EuAu4Sn2 (I4/mcm) | PBE+U | cell length a: 8.745 Å | lattice parameter c: 8.684 Å
RbNdCoSe3 (Cmcm) | PBE | cell length a: 4.202 Å | b lattice parameter: 15.54 Å | lattice parameter c: 11.24 Å
BeLa$_{3}$PS$_{4}$ (P$\bar{4}$3m), (111) in-plane biaxial strain of +3.6% | PBEsol | cell length a: 6.161 Å | mass per unit volume: 4.166 g cm⁻³ | ⟨d$_{NN}$⟩: 2.457 Å | min. S–1NN distance: 2.083 Å | maximum first-shell bond length around sulfur: 2.126 Å | strain perpendicular to the (111) plane: -3.052 %
niobium monophosphide (NbP) (I4$_{1}$md), (001) in-plane biaxial strain of -3% | PBE | cell length a: 3.242 Å | lattice parameter c: 11.79 Å | mass per unit volume: 6.641 g cm⁻³ | ⟨d$_{NN}$⟩: 2.505 Å | min. P–1NN distance: 2.505 Å | maximum first-shell bond length around phosphorus: 2.526 Å; vs lab value: unstrained NbP (NbP type, room-temperature phase, I41md): a = 3.325, c = 11.38 Å; unstrained NbP (tetragonal, I41md): density 6.5 g/cm³ (298 K)
Ge$_{5}$STe$_{4}$ (I4/mmm), 4 GPa | PBE | cell length a: 4.094 Å | lattice parameter c: 28.84 Å | mass per unit volume: 6.223 g cm⁻³ | ⟨d$_{NN}$⟩: 2.807 Å | min. S–1NN distance: 2.625 Å | maximum first-shell bond length around sulfur: 2.895 Å
HfTiN$_{2}$ (P4/mmm) | PBE | cell length a: 3.127 Å | lattice parameter c: 4.404 Å | mass per unit volume: 9.809 g cm⁻³ | ⟨d$_{NN}$⟩: 2.202 Å
NbAs2 (C2/m), started as C2/m | PBE | cell length a: 9.437 Å | b lattice parameter: 3.410 Å | lattice parameter c: 7.865 Å | mass per unit volume: 7.313 g cm⁻³ | ⟨d$_{NN}$⟩: 2.628 Å | lattice parameter β (conventional cell): 119.4 degrees; vs lab value: a = 9.402, b = 3.395, c = 7.821 Å (powder X-ray diffraction, on the paper's own axes), density 7.41 g/cm³ (monoclinic)
chromium diboride (CrB$_{2}$) (P6$_{3}$/mmc), 8 GPa | PBEsol | cell length a: 2.868 Å | lattice parameter c: 12.62 Å | mass per unit volume: 5.439 g cm⁻³ | ⟨d$_{NN}$⟩: 1.835 Å; vs lab value: CrB2 (P6/mmm) at ambient pressure: density 5.15 g/cm³